Simulation summary

Within DFT-r2SCAN, monoclinic BaSi(PO4)2 (C2/m) is found to have a Frohlich mass (hole) of 2.7 m₀ and an electron Fröhlich mass of 0.53 m₀.
Within DFT-r2SCAN, orthorhombic ordered Mg0.5Zn0.5S (Pna21) is found to have a Kurtz–Perry effective second-harmonic generation coefficient dKP of 2.03 pm/V, a maximum second-order NLO coefficient d for co-polarized fundamental and SH waves of 3.71 pm/V and a Miller δ of 0.048 pm/V.
Within DFT-HSE06, 6H-strontium manganite (P63/mmc) is found to have an electronic contribution to the dielectric constant of 5.81, a refractive index (RI) of 2.41, a birefringence of 0.203, an electronic zero-frequency reflectivity R(0) of 0.171 and an electronic polarizability of 8.38 Å³ per formula unit. Experiment gives SrMnO3 (cubic perovskite, Pm-3m) an electronic permittivity of 7.6 (ceramic, 300 K, infrared reflectivity above the phonon frequencies).
Within r2SCAN+rVV10, Hg3AsS4Cl (P63mc) (at 300 K) is found to have a phonon thermal conductivity of 0.59 W/(m K), a lattice thermal conductivity κl in the absence of isotopic disorder of 0.59 W/(m K), a κL at 100 nm grain size of 0.49 W/(m K), a phonon thermal diffusivity Dph of 0.37 mm²/s, a ρc_v of 1.60 MJ/(m³ K) and a Cv-weighted anharmonic phonon linewidth as % of frequency of 6.9.
cubic BiRhS (P213) was studied in DFT-r2SCAN (remark: signs depend on the cell's orientation), where its piezoelectric stress coefficient e14 equals -0.17 C/m².
Within DFT-r2SCAN, rhombohedral Rh3InPbS2 (R-3m) is found to have a volume of 18.4 Å^3/atom.
tetragonal Ag2MgTiS4 (I-4) was studied in DFT-r2SCAN (remark: signs depend on the cell's orientation), where its piezoelectric charge coefficient d14 equals 18.4 pC/N, its piezoelectric charge coefficient d15 equals -3.6 pC/N, its piezoelectric charge coefficient d31 equals -2.0 pC/N and its piezoelectric charge coefficient d36 equals 12.1 pC/N.
Within DFT-r2SCAN, tetragonal Ag4TiS4 (I-42m) (remark: has imaginary modes) is found to have an electronic contribution to the dielectric constant of 7.08, a refractive index (RI) of 2.66, a birefringence of 0.108, an electronic zero-frequency reflectivity R(0) of 0.206, an electronic polarizability of 31.3 Å³ per formula unit and a largest ωLO among the polar modes of 417 cm⁻¹.
trigonal Ca3SeS2 (P-3m1) (T/K = 600) was studied in DFT-r2SCAN, where its frequency at 50% cumulative lattice thermal conductivity equals 91 cm⁻¹ and its frequency at 90% cumulative lattice thermal conductivity equals 175 cm⁻¹.
tetragonal Ca4ZnO5 (I4) was studied in DFT-r2SCAN, where its maximum thickness-shear electromechanical coupling coefficient k² equals 2.1 %, its maximum e31,f of a clamped film equals 0.39 C/m² and its max. energy harvesting FoM equals 1.1 GPa.
Electrons in HfSnSi2O7 (C2) was studied in r2SCAN + spin-orbit coupling, where its thermoelectric power (TEP) at 300 K with doping of 1e+18 per cubic centimetre equals -540 μV/K, its thermoelectric power (TEP) at 300 K with doping of 1e+19 per cubic centimetre equals -343 μV/K, its thermoelectric power (TEP) at 300 K with doping of 1e+20 per cubic centimetre equals -160 μV/K and its thermoelectric power (TEP) at 300 K with doping of 1e+21 per cubic centimetre equals -46 μV/K.
Within r2SCAN + spin-orbit coupling, electrons in omeiite (OsAs2) (Pnnm) (remark: The undoped crystal's own electrons and holes change the coefficient by 10 μV/K or more up to 10¹⁸ per cm³ at 600 K and up to 10¹⁹ at 900 K, and the second set's often at heavier doping and lower temperature too. Those values hang on the gap, and on giving electrons and holes the same relaxation time. r2SCAN usually makes a gap too narrow. HSE06 gives these bands a gap of 1.20 eV) is found to have a largest ratio of power factor to scattering time at 300 K of 26 ×10¹⁰ W/(m K² s), a largest ratio of power factor to scattering time at 600 K of 74 ×10¹⁰ W/(m K² s) and a largest ratio of power factor to scattering time at 900 K of 120 ×10¹⁰ W/(m K² s).
Within r2SCAN+rVV10, hexagonal Ba3Sr3As4P2 (P-62m) is found to have a barium phonon band centre of 92 cm⁻¹, a strontium phonon band centre of 111 cm⁻¹, an arsenic phonon band centre of 130 cm⁻¹ and a phosphorus phonon band centre of 209 cm⁻¹.
Within r2SCAN + spin-orbit coupling, electrons as charge carriers in monoclinic CaV2O2F8 (C2/m) (remark: The electrons are so heavy that they may hop rather than move in bands, which the calculation assumes) is found to have a thermoelectric power (TEP) at 900 K with doping of 1e+18 per cubic centimetre of -856 μV/K, a thermoelectric power (TEP) at 900 K with doping of 1e+19 per cubic centimetre of -658 μV/K, a thermoelectric power (TEP) at 900 K with doping of 1e+20 per cubic centimetre of -459 μV/K and a thermoelectric power (TEP) at 900 K with doping of 1e+21 per cubic centimetre of -258 μV/K.
monoclinic Sr2ZrSnO6 (P21/c) was studied in DFT-r2SCAN, where its ε(0) equals 21.2.
Within DFT-r2SCAN, skutterudite IrP3 (Im-3) is found to have an average longitudinal optical (LO) phonon energy of 40 meV.